DFT results

In the lab, unstrained NiGe (Pnma) shows a volume of 13.40 Å³/atom (diffraction). When orthorhombic NiGe (-1.2% biaxial strain in the (001) plane) is calculated with GGA-PBEsol, the volume is 13.0 Å³ per atom. When Ti2CN (space group R-3m) is calculated with GFN1-xTB (tight binding), the volume is 9.5 Å³ per atom. Experimentally, LaN (Fm-3m) has a volume of 18.50 Å³/atom (diffraction). When rock-salt LaN (space group Fm-3m) is calculated with PET-OMat-S (machine-learned potential), the volume is 18.7 Å³ per atom. When Ag2SiF6 (space group Fm-3m) is calculated with SevenNet-0 (machine-learned potential), the volume is 13.6 Å³ per atom.